Simulation summary

GGA-PBEsol predicts that Zn$_{3}$Au in P$\bar{6}$m2, No. 187 has a V/N of 15.0 Å3/atom. In experiments on Zn3Au (Pm-3n), the volume is 15.43 Å³/atom (diffraction).
GGA-PBE gives Mn3SbBi in R-3m a V/N of 18.6 Å3/atom.
DFT-LDA gives LuIn2Bi2As in P-6m2, no. 187 (at 1 GPa) a V/N of 33.7 Å3/atom.
SevenNet-l3i5 (machine-learned potential) predicts that Li2Nb2O3S3 in R3 has a V/N of 15.2 Å3/atom.
r2SCAN meta-GGA predicts that TiZrHfN$_{3}$ in P3m1, No. 156 (-2.4% biaxial strain in the (0001) plane) has a V/N of 10.8 Å3/atom.
GGA-PBE predicts that Tm2Fe2CoPb5 in Ibam has a V/N of 22.8 Å3/atom.
MACE-MPA-0 (machine-learned potential) gives Sn$_{2}$Cu$_{2}$Ni$_{3}$Co in Pm, No. 6 a V/N of 13.3 Å3/atom.
GGA-PBEsol predicts that CuAu-ordered GaAlAs2 in P-4m2 has a V/N of 22.8 Å3/atom.
DFT-LDA predicts that w-aluminum nitride has a V/N of 10.3 Å3/atom. In experiments on it, the volume is 10.43 Å³/atom (diffraction).
WC gives Zn$_{5}$PbSe$_{3}$Te$_{3}$ in P3m1, No. 156 a V/N of 28.0 Å3/atom.
GGA-PBEsol gives VMoHf$_{2}$O$_{8}$ in Cmm2, No. 35 a V/N of 11.4 Å3/atom.
Stillinger-Weber (force field) gives Hg$_{3}$SeTe$_{2}$ in C222, No. 21 a V/N of 31.8 Å3/atom.
GGA-PBEsol gives cotunnite-type barium chloride a V/N of 28.4 Å3/atom. Experiment gives it a volume of 29.24 Å³/atom (diffraction).
Stillinger-Weber (force field) gives CdZn2Te3 in Cm (Cm order with 39% unlike pairs) a V/N of 30.1 Å3/atom.
rigid-ion Morse (force field) gives Zn$_{4}$MgO$_{5}$ in P3m1, No. 156 (-1% biaxial strain in the (0001) plane) a V/N of 11.6 Å3/atom.
GGA-PBE gives PdLi$_{2}$I$_{6}$ in I4/mmm, No. 139 (at 1 GPa) a V/N of 34.6 Å3/atom.
PET-OMat-S (machine-learned potential) gives MgCr4O8 in F-43m (+0.5% biaxial strain in the (001) plane) a V/N of 11.6 Å3/atom.
GGA-PBE predicts that ZnMgSe$_{2}$ in R$\bar{3}$m, No. 166 (+1% uniaxial strain along [0001]) has a V/N of 20.3 Å3/atom.
MACE-MPA-0+D3(BJ) (machine-learned potential) gives HfSi$_{2}$N$_{4}$ in Imma, No. 74 a V/N of 10.0 Å3/atom.
GGA-PBE gives GaInCu$_{2}$O$_{4}$ in P$\bar{3}$m1, No. 164 a V/N of 12.9 Å3/atom.
AM05 predicts that tetragonal cesium superoxide (-2% biaxial strain in the (001) plane) has a V/N of 22.6 Å3/atom. Experimentally, unstrained CsO2 (I4/mmm) has a volume of 24.55 Å³/atom (diffraction).
GGA-PBEsol gives BAl$_{2}$As$_{2}$Sb in P3m1, No. 156 a V/N of 21.8 Å3/atom.
GGA-PBEsol gives Mg$_{2}$GeSiO$_{6}$ in Cc, No. 9 (+2.4% biaxial strain in the (010) plane) a V/N of 10.9 Å3/atom.
PET-OMat-S (machine-learned potential) predicts that praseodymium oxybromide in P4/nmm, No. 129 has a V/N of 24.2 Å3/atom. Experimentally, PrOBr (P4/nmm) has a volume of 20.59 Å³/atom (293 K, diffraction).